* MgHgS2 (R-3m): hybrid DFT (HSE06) computed Eg 2.53 eV
* hexagonal TaNi5 (P-62m), under uniaxial strain of -1.5% in the [0001] direction: hybrid DFT (HSE06) computed Eg 0.00 eV
* monoclinic ordered AlSCl0.5Br0.5 (Cm), +1.2% biaxial strain parallel to (010): rVV10 computed Eg 3.16 eV
* monoclinic AgCdAlSe3 (Cm): DFT (LDA) (remark: doubtful: the gap is so narrow that the bands may be crossed or inverted) computed Eg 0.12 eV
* trigonal Sr2CdP2 (P3m1): r2SCANh computed Eg 1.02 eV
* tetragonal ordered MgSe0.5Te0.5 (I-42d): DFT (LDA) computed Eg 2.12 eV
* monoclinic ordered Rb0.5K0.5SbS2 (C2): SG4 computed Eg 1.59 eV
* tetragonal RhCuAl2 (P4/mmm): hybrid DFT (HSE06) computed Eg 0.00 eV
* trigonal ordered PtS0.25Se1.75 (P3m1): r2SCAN+D3(BJ) computed Eg 0.00 eV
* hexagonal KAs4O6I (P6/mmm): DD-RSH-CAM computed Eg 4.51 eV
* tetragonal CsSnI3 (cesium tin iodide) (I4/mcm): PBEsol0 computed Eg 1.25 eV
* 4H-SnS2 (P63mc): rev-vdW-DF2 computed Eg 0.94 eV; vs measured: band gap = 2.22 eV (4-layer polytype, optical absorption)
* tetragonal InAl2P2As (I-4m2): GW (G0W0@r2SCAN) computed Eg 2.20 eV
* rhombohedral SrCaZrPbO6 (R3), under uniaxial strain of -1.6% in the [1-100] direction: HSEsol+SOC computed Eg 3.91 eV
* monoclinic La3YNi4 (Cm): HSEsol computed Eg 0.00 eV
* cubic Rb2NaIrO6 (Fm-3m): evGW0@PBEsol computed Eg 1.85 eV